Simulation summary

At the HISS level, τ-MnAl (-0.5% uniaxial strain along [100]) (remark: doubtful; without LO-TO splitting) shows a highest-frequency Γ mode without LO–TO splitting of 271 cm-1.
According to PBEsol, AlPO$_3$Se (P1) (remark: without LO-TO splitting) has a highest-frequency Γ mode without LO–TO splitting of 1052 cm-1.
According to PBEsol, VCr$_2$ (I4/mmm) (remark: without LO-TO splitting) has a highest-frequency Γ mode without LO–TO splitting of 359 cm-1.
When LiInS2 (Pna21) is measured, the highest zone-centre phonon is 400 cm⁻¹ (at room temperature, by infrared reflectivity, on a single crystal). According to PET-OMat-S+D3(BJ) (machine-learned potential), chalcopyrite LiInS$_2$ (remark: without LO-TO splitting) has a highest-frequency Γ mode without LO–TO splitting of 402 cm-1.